DFT results

DFT (PBEsol) predicts that Cd6Zn4Se2TeS7 (space group Pm) has an average volume per atom of 24.0 Å³ per atom.

r2SCAN meta-GGA gives Rh1 Sb2 Ti5 (space group No. 140) an average volume per atom of 17.8 Å³ per atom. When it is measured, the volume is 18.26 Å³/atom (diffraction).

MACE-MPA-0+D3(BJ) (machine-learned potential) gives barium metaniobate (space group No. 55) an average volume per atom of 14.2 Å³ per atom. In the lab, BaNb2O6 (P21/c) shows a volume of 13.86 Å³/atom (diffraction).

TPSS gives indium sulphide (space group No. 9) an average volume per atom of 27.6 Å³ per atom. When In2S3 (R-3c) is measured, the volume is 21.83 Å³/atom (diffraction).

PET-OMAD-S (machine-learned potential) predicts that PtAg8 (space group I4/mmm) has an average volume per atom of 16.4 Å³ per atom.

DFT (PBEsol) gives CuHg2BSeS3 (space group P1) an average volume per atom of 19.6 Å³ per atom.

DFT (PBEsol) gives C1 In2 Ni6 (space group No. 225) an average volume per atom of 11.7 Å³ per atom.

MACE-MPA-0 (machine-learned potential) predicts that KCl3 (space group P-1) has an average volume per atom of 36.1 Å³ per atom.

SevenNet-l3i5 (machine-learned potential) predicts that V6Cr3MoAl2 (space group I4mm) has an average volume per atom of 13.5 Å³ per atom.

SG4 gives Cd1 Cu2 Sn1 Te4 (space group No. 42) an average volume per atom of 29.4 Å³ per atom.

r2SCAN meta-GGA predicts that Mg1 Pb5 S2 Se3 Te1 (space group No. 107) has an average volume per atom of 28.4 Å³ per atom.

r2SCAN meta-GGA gives F5 Sn1 W1 (space group No. 15) an average volume per atom of 15.2 Å³ per atom.

r2SCAN+SOC gives Ag8 Sn3 (space group No. 12) an average volume per atom of 19.1 Å³ per atom.

r2SCAN meta-GGA predicts that Ge1 Ni1 Pt5 Si2 (space group No. 119) has an average volume per atom of 15.4 Å³ per atom.

r2SCAN meta-GGA gives Mo1 Nb1 Ta2 W6 (space group No. 38) an average volume per atom of 16.4 Å³ per atom.

r2SCAN meta-GGA predicts that Ge2 Np1 Pd2 (space group No. 139) has an average volume per atom of 18.7 Å³ per atom.